Task: estimate the HSE06 result for triclinic CuWO4 in P-1 (remark: not the ground state).
Answer: a-axis length 4.795 angstrom, unit-cell parameter b 4.874 angstrom and unit-cell parameter c 5.946 angstrom
When it is measured, a = 4.709, b = 5.845, c = 4.884 Å (triclinic cuproscheelite, powder x-ray diffraction, on the paper's own axes).

Task: estimate the r²SCAN result for P<sub>Sb</sub> (next to 2 Al and 2 Ga) in Ga<sub>2</sub>AlSb<sub>3</sub> in Cmc2<sub>1</sub> (1 in 24).
Answer: a-axis length 12.95 angstrom, unit-cell parameter b 7.458 angstrom, unit-cell parameter c 7.108 angstrom, avg. dopant–NN distance (4 neighbors) 2.434 angstrom and relative change in volume per atom -1.456 %

Task: estimate the r²SCAN result for Pb<sub>W</sub> in β-tungsten diphosphide (1 in 12).
Answer: a-axis length 3.243 angstrom, unit-cell parameter b 11.27 angstrom, unit-cell parameter c 5.029 angstrom, avg. dopant–NN distance (7 neighbors) 2.741 angstrom and relative change in volume per atom 3.545 %

Q: What does r²SCAN give for Cl<sub>C</sub> in Ti<sub>2</sub>W<sub>4</sub>CN<sub>5</sub> in P3m1 (1 in 4)?
A: The a-axis length is 2.885 angstrom, the unit-cell parameter c is 17.05 angstrom, the avg. dopant–NN distance (6 neighbors) is 2.300 angstrom and the relative change in volume per atom is 1.462 %.

Q: What does HSE06 give for N substituting for O (site 1 of 2) in LuH2O2Cl in Pnma (1 in 16)?
A: The a-axis length is 12.84 angstrom, the unit-cell parameter b is 3.514 angstrom, the unit-cell parameter c is 6.249 angstrom, the mean dopant–nearest-neighbour distance is 1.021 angstrom and the relative change in volume per atom is 0.517 %.

Q: What does r²SCAN give for Ga<sub>7</sub>P<sub>3</sub>As<sub>4</sub> in Imm2?
A: The a-axis length is 3.944 angstrom, the unit-cell parameter b is 3.944 angstrom and the unit-cell parameter c is 38.98 angstrom.

Task: estimate the r²SCAN result for Ni substituting for Zn in Zr4ZnN3 in P63/mmc (1 in 6).
Answer: a-axis length 3.256 angstrom, unit-cell parameter c 24.43 angstrom, avg. dopant–NN distance (12 neighbors) 3.051 angstrom and relative change in volume per atom -0.738 %

Task: estimate the r²SCAN result for P<sub>S</sub> in Zr<sub>5</sub>Pb<sub>3</sub>S in P6<sub>3</sub>/mcm (1 in 4).
Answer: a-axis length 8.658 angstrom, unit-cell parameter c 6.061 angstrom, avg. dopant–NN distance (6 neighbors) 2.620 angstrom and relative change in volume per atom 0.217 %

Q: What does r²SCAN give for LaCoAs<sub>2</sub> in P4/nmm?
A: The a-axis length is 4.017 angstrom and the unit-cell parameter c is 10.09 angstrom.

Q: What does r²SCAN give for Ir substituting for Rh (next to 8 Rh and 4 V) in VRh6Ga in P4/mmm (1 in 24)?
A: The a-axis length is 3.794 angstrom, the unit-cell parameter c is 7.574 angstrom, the avg. dopant–NN distance (12 neighbors) is 2.659 angstrom and the relative change in volume per atom is 0.127 %.

Task: estimate the r²SCAN result for Ag<sub>Ni</sub> in PtNi<sub>2</sub>Cu<sub>5</sub> in Pbam (1 in 8).
Answer: a-axis length 5.124 angstrom, unit-cell parameter b 10.24 angstrom, unit-cell parameter c 3.635 angstrom, avg. dopant–NN distance (12 neighbors) 2.629 angstrom and relative change in volume per atom 1.896 %

Task: estimate the r²SCAN result for W substituting for Hf (13-fold site) in Hf5Te4 in I4/m (1 in 15).
Answer: a-axis length 10.66 angstrom, unit-cell parameter c 3.781 angstrom, avg. dopant–NN distance (13 neighbors) 3.188 angstrom and relative change in volume per atom -1.373 %

Q: What does HSE06 give for Tl<sub>4</sub>InBr<sub>5</sub> in I4/m?
A: The a-axis length is 10.66 angstrom, the unit-cell parameter c is 6.753 angstrom, the ρ is 5.758 g/cm^3, the average nearest-neighbor distance is 3.363 angstrom and the shortest interatomic distance is 3.356 angstrom.

Task: estimate the r²SCAN result for Ru<sub>5</sub>Si<sub>3</sub> in P6<sub>3</sub>/mcm.
Answer: a-axis length 6.847 angstrom and unit-cell parameter c 5.186 angstrom

Task: estimate the r²SCAN result for Ge<sub>Nb</sub> in niobium oxide arsenate in P4/n (1 in 8).
Answer: a-axis length 6.523 angstrom, unit-cell parameter c 4.047 angstrom, avg. dopant–NN distance (5 neighbors) 1.892 angstrom and relative change in volume per atom -2.267 %

Q: What does PBEsol give for Mn2FeCoC4 in C2?
A: The a-axis length is 5.980 angstrom, the unit-cell parameter b is 8.463 angstrom, the unit-cell parameter c is 4.232 angstrom, the ρ is 5.976 g/cm^3, the average nearest-neighbor distance is 1.825 angstrom and the mean nearest-neighbour (NN) distance of iron for a coordination number of 4 is 1.818 angstrom.